r²SCAN run on LiMgSn4 in #140 finished: spectral width of the hyperbolic region = 0.00 eV, C* value in CIELAB colour space = 6, CIELAB lightness = 91, CIELAB a* = 1, CIELAB b* = 5, smallest principal plasma frequency ħω_p = 5.16 eV
DD-r2SCANH with spin-orbit coupling run on K2HfP2 in #72 finished: DD-r2SCANH minimum direct gap minus fundamental gap = 0.00 eV
evGW0 run on RbAsSe2 in #2 finished: calculated bandgap = 2.83 eV
HSE run on KAsO2 (potassium arsenite) in #40 finished: cell volume per atom = 18.3 A^3/atom [observed: KAsO2 (Pbcm): volume 18.03 Å³/atom (diffraction)]
GGA-PBEsol run on B1 zinc oxide finished: ρ = 6.97 g/cm³ [observed: density 6.91 g/cm³ (rock salt)]
r²SCAN run on BaIn2Pb2 in #139 finished: ρ = 7.79 g/cm³, formation energy with respect to competing phases = 13 meV/atom, E_coh per atom = 2.94 eV/atom, DOS at the Fermi level = 0.30 per eV per atom
r²SCAN run on Li2PtP in F-43m finished: r2SCAN electron-phonon resistivity at 300 K in the lowest-resistivity direction = 47.26 micro-ohm cm, ρ_max/ρ_min over crystal directions in r2SCAN = 1, r2SCAN electron-phonon resistivity at 77 K in the Ziman approximation = 10.25 micro-ohm cm, temperature coefficient of the phonon-limited resistivity at 300 K in r2SCAN = 0.349 % per K, Drude momentum relaxation time at T = 300 K calculated with r²SCAN = 2.8 fs, plasma energy ħω_p (r2SCAN) = 6.09 eV
HSE06 with spin-orbit coupling run on Ga(NH3)I3 in R3 finished: HSE06 Rashba coefficient α_R at the VBM = 0.51 eV Å, HSE06 overall share of conduction-band-edge spins along a single axis = 50 %, difference between the minimum direct gap and the fundamental gap (HSE06+SOC) = 0.04 eV, HSE06-calculated overall uniaxial share of spin polarisation at the valence band edge = 49 %, valley splitting energy at the top of the valence band with the HSE06 hybrid functional = 0.000 meV
r²SCAN run on smirnite (Bi2O2(TeO3)) finished: static k value = 31.7 [observed: static permittivity 62 (single crystal, along a, 295 K, AC dielectric measurement)]
r²SCAN run on CaPdH2 in #123 finished: bulk resistivity at room temperature = 8.4 micro-ohm cm
PET-MAD, anharmonic (SCPH), on a structure that the potential relaxed and DFT didn't run on Cs2Zr2O5 in #12, temperature: 300 finished: lowest static mode wavenumber in the superlattice at 300 K from SCPH using a machine-learned force field = 28 cm⁻¹, lowest static phonon frequency among unit-cell-doubling modes at 300 K from SCPH using a machine-learning interatomic potential = 33 cm⁻¹, degree of anharmonicity σ at 300 K from SCPH with a machine-learning potential = 0.23, MLIP-based SCPH lattice vibrational free energy at 300 K = 2.3 meV/atom, minimum T with no imaginary phonon modes (SCPH + MLIP) = 0.0 K
r²SCAN run on Pd3Be5 in P4/mmm finished: cell volume per atom = 10.5 A^3/atom
LDA run on Re3B4C in #187 finished: TDDFT absorption depth at 30.4 nm = 39.4 nm, TDDFT absorption depth at 58.4 nm = 5.0 nm, R(30.4 nm) from TDDFT = 0.83 %, R(58.4 nm) from TDDFT = 45.4 %
r2SCAN+rVV10 run on InP3 in R-3m finished: formation energy = -0.15 eV/atom
r2SCAN+U run on Ba2MgMoO6 in #225 finished: cell volume per atom = 13.3 A^3/atom
r²SCAN run on ZrNb2B2 in #127 finished: magnetic moment per atom = 0.00 μB per atom
r²SCAN run on CsNaHfF6 in #216 finished: optical dielectric constant = 1.99, lowest optical phonon frequency at Γ = 88 cm⁻¹, max. Gamma-point phonon frequency (incl. LO/TO splitting) = 583 cm⁻¹
r²SCAN run on NaZn4Al in P-6m2 finished: ρ_el-ph (T = 300 K, lowest-resistivity direction) = 12.46 micro-ohm cm, ρ_max/ρ_min over crystal directions = 1.78, r2SCAN electron-phonon resistivity at 77 K in the Ziman approximation = 3.41 micro-ohm cm, temperature coefficient of the phonon-limited resistivity at 300 K in r2SCAN = 0.352 % per K, Drude momentum relaxation time at T = 300 K calculated with r²SCAN = 6.9 fs, plasma energy ħω_p (r2SCAN) = 6.35 eV
r2SCAN+rVV10 run on Y3Ru2Ge3 in #63 finished: degree of current spin polarization (negative when minority-spin dominated) = 0.0 %, root mean square Fermi velocity = 3.02 10⁵ m/s, ω_p,min over all directions = 1.76 eV, ρλ product = 33.6 10⁻¹⁶ Ω m², resistivity–mean free path product along the most favorable axis = 22.0 10⁻¹⁶ Ω m², ρλ along the worst axis = 48.1 10⁻¹⁶ Ω m²
GW (G0W0@r2SCAN) run on K2BeSnS4 in #121 finished: calculated bandgap = 4.30 eV
r2SCAN+rVV10 run on NaAuTe2 in #63 finished: magnetic moment per atom = 0.00 μB per atom
GGA-PBEsol run on SrAlTcO6 in #216 finished: magnetic moment per atom = 0.00 μB per atom
r²SCAN run on Ta4NiGe in I422 finished: root mean square Fermi velocity = 2.33 10⁵ m/s
r²SCAN run on K2SnF6 in P-3m1 finished: formation energy = -2.99 eV/atom
GGA-PBEsol run on Nb3Os in #225 finished: square-wire resistivity ρ (w = 8 nm, T = 300 K) = 20.1 micro-ohm cm
GGA-PBE run on Pd2Bi in I4/mmm finished: ρ = 11.86 g/cm³, formation energy with respect to competing phases = 29 meV/atom, E_coh per atom = 3.56 eV/atom, DOS at the Fermi level = 0.58 per eV per atom
r2SCAN+rVV10 run on BaMg2Sn2 in #129 finished: cell volume per atom = 28.9 A^3/atom
GGA-PBEsol run on ThSnSe in #129 finished: square-wire resistivity ρ (w = 8 nm, T = 300 K) = 31.6 micro-ohm cm
r²SCAN run on Sr2TiTaO6 in #87 finished: ρ = 6.63 g/cm³, formation energy with respect to competing phases = -20 meV/atom, E_coh per atom = 6.67 eV/atom, DOS at the Fermi level = 0.23 per eV per atom
r²SCAN run on scheelite-type BaWO4 in I41/a finished: cell volume per atom = 16.8 A^3/atom
derived from perturbation theory for the dielectric response (r2SCAN) run on WOBr4 in I4 finished: largest principal refractive index = 2.54, max. principal BEC of W = 7.50 e
r2SCAN+rVV10 run on Bi2O2BrCl3 in P21/m finished: principal component of the electric field gradient at the bromine nucleus = 117.35 10²¹ V/m², EFG asymmetry parameter η at Br = 0.06, pure quadrupole resonance frequency of Br-79 = 438.2 MHz, quadrupole coupling constant (QCC) of bromine-79 = 875.9 MHz